formula & symmetry & theory & result & measured \\
\hline
GaSeBr & P6$_3$mc & r²SCAN with spin-orbit coupling & r2SCAN overall share of conduction-band-edge spins along a single axis 50 %; valley splitting energy at the top of the valence band with the r2SCAN meta-GGA 0.000 meV & - \\
CuSe & F$\bar{4}$3m & PBE & volume per atom 20.8 Å3/atom & CuSe (P63/mmc): volume = 19.31 Å³/atom (diffraction) \\
ScAlN2 & P3m1 & r²SCAN+rVV10 & crystallographic density D$_x$ 3.70 g/cm³; energy above the convex hull of competing phases 220 meV per atom; E$_{coh}$ 6.14 eV/atom & - \\
PbB$_4$O$_7$ & Pmn2$_1$ & r2SCAN & crystallographic density D$_x$ 5.85 g/cm³; energy above the convex hull of competing phases -50 meV per atom; E$_{coh}$ 6.38 eV/atom & density = 5.85 g/cm³ \\
TiHgBaSe$_4$ & Ama2 & r2SCAN & heat of formation -1.31 eV/atom & - \\
AgO & P4$_2$/mmc & r2SCAN & minimum plasma energy over polarizations 2.92 eV; solar absorptivity of a planar surface 53 %; daylight transmittance at a film thickness of 200 nm 11 % & - \\
KAg3S2 & P-3m1 & HSE06 & calculated minimum direct band gap 2.99 eV & - \\
Mo$_3$Zr$_3$BP$_2$ & P$\bar{6}$2m & r²SCAN, from the Fermi surface & mean intraband plasma frequency 2.56 eV & - \\